Calculated properties

Calculations on Heusler SnMnNi₂ (Fm3̄m, No. 225) with r2SCAN meta-GGA yield an atomic volume of 14 Å3/atom. When SnMnNi2 (Fm-3m) is measured, the volume is 13.85 Å³/atom (diffraction).
Calculations on ZnMgO₂ (P3m1, No. 156) (ordered, space group P3m1, 17% unlike pairs) with r2SCAN meta-GGA yield a calculated band gap of 1.9 eV. Measurements on ZnMgO2 (alloy, P63mc) find a band gap of 4.5 eV (film).
With DFT (PBEsol), we obtain for NiNbGe₂Si₂ (C2, No. 5) an avg. NN distance at the Nb site (10 neighbors) of 2.703 angstrom.
Calculations on Ti₂MnCdO₆ (R3̄, No. 148) (ordered, space group R3̄, 0% unlike pairs) with PBE+rVV10L+U (remark: not the ground state) yield a net magnetic moment μ of 0.5 μ_B/atom.
With MACE-MPA-0 (machine-learned potential), we obtain for Co2IrPd2Si5 (P4mm) (at 9 GPa) (remark: doubtful: it relaxed to a cell whose proportions differ from the given one's by over 8%) an atomic volume of 12 Å3/atom.
With DFT (PBEsol), we obtain for VPt3 (Pm-3m) a ΔHf of -0.5 eV per atom. As measured, VPt3 (I4/mmm) has a formation enthalpy of -110 kJ/mol (direct synthesis calorimetry at 1473 K).
With r2SCAN meta-GGA, we obtain for GeSi₃O₈ (C2, No. 5) (+2.4% (001) biaxial strain) a calculated minimum direct band gap of 5.476 eV.
With PET-OMAD-S (machine-learned potential), we obtain for AlTiBi₂O₆ (I4/m, No. 87) (at a pressure of 6 GPa) an atomic volume of 11 Å3/atom.
With DFT (PBE), we obtain for Nb₅TaAs₂P₄ (Imm2, No. 44) (+0.5% (001) biaxial strain) a calculated band gap of 0.0 eV.
With DFT (PBEsol), we obtain for a sheet of FeBr2 (+2% biaxial strain in its plane) a net magnetic moment μ of 1.3 μ_B/atom.
With DFT (PBE), we obtain for Fe3CoNi2P3 (Amm2) an atomic volume of 11 Å3/atom.
With r2SCAN meta-GGA, we obtain for ThCr2Si2-type Ni₂BaAs₂ (at a pressure of 16 GPa) a calculated band gap of 0.0 eV. Experiment gives Ni2BaAs2 (I4/mmm) at ambient pressure a band gap of 0 eV (metallic, no gap).
With PET-MAD-S 1.6 (machine-learned potential), we obtain for Nb₃TaSi₃Ge (Pm, No. 6) an arithmetic mean of the Voigt and Reuss shear moduli of 69.23 GPa, an E_VRH of 182.4 GPa, a Poisson's ratio (Voigt–Reuss–Hill average) of 0.317, a polycrystalline longitudinal sound velocity of 5.749 km/s, a vt (polycrystal) of 2.974 km/s and a Debye temperature ΘD from the average sound velocity of 390.5 K.
With DFT (PBEsol), we obtain for ScInO₃ (R32, No. 155) a lowest optical phonon frequency at Γ (imaginary shown as negative) of 156.1 cm^-1.
Calculations on MgLaLuO4 (I4mm) (at 3 GPa) with MACE-MPA-0 (machine-learned potential) yield an atomic volume of 12 Å3/atom.
Calculations on CdFeCo₂ (P4/mmm, No. 123) with DFT (PBE) yield an atomic volume of 13 Å3/atom.
Calculations on rock-salt MgS with AM05 yield a calculated band gap of 2.8 eV.
Calculations on HfGeO₄ (R3̄m, No. 166) (in the unit cell of HfTiO₄) with WC yield a calculated band gap of 1.5 eV.
With DFT (PBEsol), we obtain for TaWTiC₃ (P3m1, No. 156) (-0.5% (0001) biaxial strain) an atomic volume of 10 Å3/atom.
With DFT (PBE), we obtain for Al₄P₃As (Amm2, No. 38) a hole effective mass mh* harmonically averaged over directions of 0.327 m0.
Calculations on cotunnite (PbCl2) (Pnma) (-0.8% uniaxial strain along [100]) with DFT (PBEsol) yield a strain energy Es of 0.159 meV atom⁻¹ and an applied uniaxial stress (σ > 0 for tension) of -0.248 GPa.
Calculations on In₄SbP₃ (P4̄3m, No. 215) with PET-OMat-S (machine-learned potential) yield an atomic volume of 29 Å3/atom.
Calculations on rhombohedral NbKO₃ (+2% uniaxial strain parallel to [112̄0]) with DFT (PBEsol) yield an effective mass of electrons of 0.49 m0.
Calculations on NbTaN (P3m1, No. 156) with DFT (PBE) (remark: doubtful) yield a ρ0λ averaged over transport directions of 10.30 10⁻¹⁶ Ω m² and a c-axis resistivity–mean free path product of 9.494 10⁻¹⁶ Ω m².